Computed values

G0W0@r2SCAN (with r2SCAN's spin-orbit coupling added) run on BiAlO3 [P212121, orthorhombic] finished: theoretical least direct gap by G0W0 with spin-orbit coupling = 5.09 eV, theoretical excess of the least direct gap over the band gap by G0W0 with spin-orbit coupling = 0.17 eV
r2SCAN run on Cu4HfO4 [Pcca, orthorhombic] finished: net magnetic moment = 0.00 μB/atom
PBEsol run on B2 PdBe finished: formation energy = -0.62 eV/atom
r2SCAN+rVV10 run on stibnite Sb2S3 [Pnma, orthorhombic] finished: density = 4.57 g/cm³, energy above competing phases = -68 meV/atom, cohesive energy = 3.28 eV/atom; vs experiment: density 4.64 g/cm³ (black, 298 K), cohesive energy 3.12 eV per atom (heats of formation)
r2SCAN+rVV10 run on ordered BeTe0.5Se0.5 [P4/nmm, tetragonal] finished: density = 3.77 g/cm³, energy above competing phases = 192 meV/atom, cohesive energy = 3.76 eV/atom
PBEsol run on BaCoPd4 [P-6m2, hexagonal] finished: net magnetic moment = 0.00 μB/atom
r2SCAN run on Mo3BN5 [P-1] finished: largest atomic moment = 1.18 μB, magnetisation = 0.00 T, size of the spin polarisation at Fermi level = 0.00 %
r2SCAN run on HfCo2Be (110) surface [Fm-3m, cubic] finished: work function = 4.34 eV
r2SCAN run on Ga2Ge7 [R-3m, rhombohedral] finished: density = 5.30 g/cm³, energy above competing phases = 18 meV/atom, cohesive energy = 3.63 eV/atom, states at Fermi level = 0.06 per eV per atom
r2SCAN+U run on Cu2Mg3MnV4O16 [C2/m] finished: volume = 11.1 Å³/atom
PBEsol run on ScV4Pt5 [P4/m] finished: bulk modulus = 235 GPa
r2SCAN+U run on Fe2O(SO4)2·6H2O [P-1, triclinic] finished: volume = 10.8 Å³/atom
r2SCAN run on MgCoGe [P4/nmm, tetragonal] finished: bulk modulus = 89 GPa
r2SCAN run on Rh24SiB23 [P-3m1, trigonal] finished: net magnetic moment = 0.00 μB/atom
r2SCAN run on Sr2Sn [Pnma] finished: volume = 38.3 Å³/atom; vs experiment: volume 37.95 Å³/atom (diffraction)
PBEsol+DMFT at 600 K with a fixed double counting, paramagnetic run on Cu2Co2Pd12S7 [P-43m, cubic], double counting: fixed, bands: pbesol, kelvin: 600 finished: paramagnet's gap by DMFT = 0.0 eV, mass enhancement by DMFT = 2.82, electronic heat capacity coefficient γ by DMFT, per formula unit = 78.1 mJ/(mol K²), paramagnet's largest lasting local moment along one axis by DMFT = 1.46 μB, largest instantaneous local moment along one axis by DMFT = 1.84 μB